## tetragonal W2Co4CuNi (P4/nmm), on the lattice of W2Rh4CuNi
PBEsol results
net magnetic moment: 0.06 μB per atom

## NbCo2 (P63/mmc)
rVV10 results
net magnetic moment: 0.11 μB per atom

## trigonal RbIrSbO6 (P312), +5.4% shear strain between [11-20] and [0001]
N12 results
net magnetic moment: 0.30 μB per atom

## hexagonal Eu4PdCuZn2 (P-6m2)
r²SCAN+D3(BJ) results
net magnetic moment: 3.81 μB per atom

## monoclinic BaEu2Cu6Al3 (C2/m), +1.2% biaxial strain in the (010) plane
TM results
net magnetic moment: 1.18 μB per atom

## rhombohedral ZnCrF6 (R-3)
r²SCAN-L results
net magnetic moment: 0.25 μB per atom

## NiFe (Pm-3m)
WC results
net magnetic moment: 1.75 μB per atom
measured: Fe0.5Ni0.5 (alloy, Fm-3m): saturation moment per atom 1.69 μB (experimental value quoted from Swartzendruber et al.)

## tetragonal CoPd4Ga5 (P4/mmm)
PBEsol results
net magnetic moment: 0.07 μB per atom